First-principles data

Within HISS, lutetium sesquisulfide (Fddd) is found to have a calculated band gap of 2.91 eV. In the lab, Lu2S3 (R-3c) shows a band gap of 3.44 eV (295 K, optical absorption edge).

SrCuInSe3 (P21/m) was studied in revPBE0, where its calculated band gap equals 1.80 eV.

Within vdW-DF-C09, Ta₂Ir intermetallic (I4/mcm) is found to have a calculated band gap of 0.00 eV.

Within PBEsol+DMFT, the barium vanadium nitride BaVN₃ (Cmcm) (at 4 GPa) is found to have a calculated band gap of 0.00 eV.

manganese gallium sulfide (I4̄) (+3% biaxial strain in the (001) plane) was studied in PBEsol+DMFT, where its calculated band gap equals 2.77 eV. When unstrained MnGa2S4 (I-4) is measured, the band gap is 3.75 eV (single crystal, along c, spectroscopic ellipsometry).

CsPSSe₂ (Immm) (-0.8% uniaxial strain along [100]) was studied in DFT (PBEsol), where its calculated band gap equals 1.11 eV.

Al₂In₂PAsSb₂ (Cm) (-1% uniaxial strain along [100]) was studied in HISS, where its calculated band gap equals 0.82 eV.

niobium gallium carbide MAX phase (-0.75% biaxial strain in the (0001) plane) was studied in r2SCAN+D3(BJ)-ATM+SOC, where its calculated band gap equals 0.00 eV.